Simulation summary

[LDA] YScTa2O8 (space group P2): bulk modulus = 86 GPa
[PET-OMAD-S (machine-learned potential)] ordered Mg2Si0.75Ge0.25 (space group Pm-3m): bulk modulus = 51 GPa
[PET-OMat-S (machine-learned potential)] TaVN2 (space group P-6m2): bulk modulus = 321 GPa
[MACE-MPA-0 (machine-learned potential)] VWGe4 (space group P4/mmm): bulk modulus = 135 GPa
[GGA-PBEsol] half-Heusler YNiBi (space group F-43m): bulk modulus = 91 GPa
[PET-OMat-S (machine-learned potential)] InCu2Sb (space group P-6m2): bulk modulus = 81 GPa
[r²SCAN] TiRuPtSi2 (space group I-4m2): bulk modulus = 199 GPa
[CHGNet 0.3.0 (machine-learned potential)] rock-salt ScAs (space group Fm-3m): bulk modulus = 78 GPa
[GGA-PBEsol] ordered In0.5Al0.5P (space group P-4m2): bulk modulus = 76 GPa
[PET-OMAD-S (machine-learned potential)] gamma-molybdenum monocarbide, at p = 2.5 GPa: bulk modulus = 334 GPa
[GGA-PBEsol] IrCuAl (space group P3m1): bulk modulus = 196 GPa
[GGA-PBE] B1 zinc oxide: bulk modulus = 166 GPa; vs experiment: bulk modulus 191 GPa (powder, 300 K, X-ray P-V-T Birch-Murnaghan fit)
[GGA-PBEsol] β-cristobalite-type germanium dioxide (space group I-42d): bulk modulus = 26 GPa; vs experiment: GeO2 (rutile structure, P42/mnm): bulk modulus 257.6 GPa (298 K, adiabatic)
[GGA-PBEsol] α-magnesium antimonide: bulk modulus = 45 GPa; vs experiment: bulk modulus 38 GPa (trigonal CaAl2Si2-type, 300 K, equation of state fit to powder XRD)
[GGA-PBEsol] Li (lithium) (space group Im-3m), at p = 3 GPa: bulk modulus = 23 GPa; vs experiment: Li (Im-3m) at ambient pressure: bulk modulus 11.43 GPa (295 K, average of several measurements)
[r²SCAN] TaWMoN3 (space group P3m1): bulk modulus = 370 GPa
[GGA-PBEsol] VTiC (space group R3m): bulk modulus = 183 GPa
[PET-OMAD-S (machine-learned potential)] AlB2-type hafnium diboride: bulk modulus = 226 GPa; vs experiment: bulk modulus 210 GPa (298 K, derived from measured Young's and shear moduli; common value for TiB2, ZrB2 and HfB2)
[PET-OMAD-S (machine-learned potential)] In3NAs2 (space group I-4m2): bulk modulus = 71 GPa
[PET-OMAD-S (machine-learned potential)] Ga4As3Sb (space group P3m1): bulk modulus = 58 GPa
[GGA-PBEsol] InGaAlSb3 (space group Imm2): bulk modulus = 49 GPa
[GGA-PBEsol] wurtzite boron nitride: bulk modulus = 387 GPa; vs experiment: bulk modulus 410 GPa (wurtzite)
[PET-OMAD-S (machine-learned potential)] delafossite CuAlO2 (space group R-3m), at 4 GPa: bulk modulus = 197 GPa; vs experiment: CuAlO2 (R-3m): bulk modulus 200 GPa (high-pressure X-ray diffraction)
[PET-OMAD-S (machine-learned potential)] B20 ruthenium monosilicide: bulk modulus = 203 GPa